compound	symmetry	method	remark	result	lab value
A15 Mo3Sn	Pm-3n	r2SCAN with spin–orbit coupling	not checked against measurements	λ 0.474; transport electron-phonon coupling constant λ_tr 0.463; logarithmic mean phonon energy, ω_log 20.4 meV	-
Ru₂Si	Pnma, #62	r2SCAN meta-GGA	not checked against measurements	λ 0.456; λ_tr along the a axis 0.446; λ_tr along the b axis 0.462; transport electron-phonon coupling constant λ_tr along c 0.465; logarithmic mean phonon energy, ω_log 19.2 meV	-
ReBe2	P63/mmc	r2SCAN with spin–orbit coupling	not checked against measurements	λ 0.467; λ_tr along the a axis 0.466; transport electron-phonon coupling constant λ_tr along c 0.477; logarithmic mean phonon energy, ω_log 25.2 meV	-
L12 LaSn3	Pm-3m	RPBE	not checked against measurements; the lattice has imaginary phonons at 295 K in one or more functionals	λ 0.929; transport electron-phonon coupling constant λ_tr 0.939; logarithmic mean phonon energy, ω_log 8.05 meV	electron–phonon coupling constant = 0.8 (by McMillan's formula, experimental value quoted from Toxen et al.)